Computed values

Experiment gives CuBiP2Se6 (P-31c) a volume of 24.57 Å³/atom (293 K, diffraction). Calculations on CuBiP2Se6 [P-31c] with r2SCAN+rVV10 yield a V/N of 24.6 Å³/atom.

When MgCs2H4 (Pnma) is measured, the volume is 23.59 Å³/atom (diffraction). With r2SCANh, we obtain for MgCs2H4 [I4/mmm] a V/N of 19.6 Å³/atom.

As measured, VFe2Si (Fm-3m) has a volume of 11.15 Å³/atom (diffraction). With PBE, we obtain for full-Heusler VFe2Si a V/N of 11.2 Å³/atom.

With r²SCAN, we obtain for CuNi4Hf [F-43m] a V/N of 12.2 Å³/atom.

Experimentally, ZrBr (R-3m) has a volume of 24.86 Å³/atom (diffraction). Calculations on ZrBr [R-3m] with rev-vdW-DF2 yield a V/N of 24.9 Å³/atom.

With r2SCAN+U+rVV10, we obtain for NaVMoCl6 [P312] a V/N of 24.3 Å³/atom.

With r²SCAN, we obtain for Li2TiGeO5 [P1] a V/N of 10.5 Å³/atom.

Calculations on Zn3CuRh2U3 [P-62m] with r²SCAN yield a V/N of 18.6 Å³/atom.